Task: estimate the DFT (PBEsol) result for a (10-10) slab of Sr$_3$PdSn$_3$Bi$_2$ intermetallic (≈14-Å-thick layer with the outermost Sr substituted by Eu, indices in the ordered crystal's lattice basis).
Answer: computed energy band gap 0.00 eV

Q: What does MS-PBEl give for LiI (Fm-3m)?
A: The computed energy band gap is 4.97 eV.
As measured, LiI (Fm-3m) has a band gap of 6.4 eV.

Task: estimate the DFT (r2SCAN) result for the (10-10) facet of CeBr$_3$ (cerium bromide) (P6$_3$/m, no. 176) (film thickness 13.8 Å).
Answer: computed energy band gap 0.21 eV
Experiment gives CeBr3 (P63/m) an optical gap of 3.6 eV (film, lowest absorption peak).

Q: What does revM06 give for barium nickelate (BaNiO3) (P63mc)?
A: The computed energy band gap is 4.93 eV.

Task: estimate the r2SCAN+D3(BJ)-ATM result for InAl5 (P2/m).
Answer: computed energy band gap 0.00 eV

Task: estimate the N12-SX result for CsBeBr$_3$ (cesium beryllium bromide) (Cmc2$_1$, no. 36).
Answer: computed energy band gap 5.78 eV

Q: What does hybrid DFT (HSE06) give for Sn$_5$HgSe$_6$ (tin mercury selenide) (C2/m, no. 12)?
A: The computed energy band gap is 0.00 eV.

Task: estimate the hybrid DFT (HSE06) result for the (11-20) facet of Al$_2$NP (R3m, no. 160) (film thickness 3.5 Å).
Answer: computed energy band gap 3.62 eV

Task: estimate the hybrid DFT (HSE06) result for the (110) facet of Ti$_5$Mo intermetallic (P-1, no. 2) (film thickness 10.5 Å).
Answer: computed energy band gap 0.00 eV

Task: estimate the hybrid DFT (HSE06) result for the (11-20) facet of MnRhAs (manganese rhodium arsenide) (P6$_3$mc, no. 186) (film thickness 4.0 Å).
Answer: computed energy band gap 0.00 eV

Q: What does hybrid DFT (HSE06) give for the (001) facet of ZnAs$_2$ (zinc arsenide) (P4$_3$2$_1$2, no. 96) (film thickness 4.8 Å)?
A: The computed energy band gap is 1.97 eV.
In experiments on bulk ZnAs2 (monoclinic, P21/c), the band gap is 1.05 eV (exciton optical spectroscopy).

Q: What does LAK give for WPt$_2$ intermetallic (C2/m, no. 12)?
A: The computed energy band gap is 0.00 eV.

Q: What does hybrid DFT (HSE06) give for monoclinic Li$_2$ZrO$_3$ (C2/c, no. 15)?
A: The computed energy band gap is 5.48 eV.
In the lab, Li2ZrO3 (C2/c) shows a smallest direct gap of 5.5 eV (powder, UV-vis diffuse reflectance).

Task: estimate the hybrid DFT (HSE06) result for the (001) facet of Zr$_2$N (zirconium nitride) (I4$_1$/amd, no. 141) (film thickness 11.9 Å).
Answer: computed energy band gap 0.00 eV

Q: What does hybrid DFT (HSE06) give for Ni$_8$SnAs$_2$ (nickel tin arsenide) (P-1, no. 2)?
A: The computed energy band gap is 0.00 eV.

Q: What does DFT (r2SCAN) give for Ag (Cmcm)?
A: The computed energy band gap is 0.00 eV.
As measured, Ag (Fm-3m) has a band gap of 0 eV (a metal, no gap).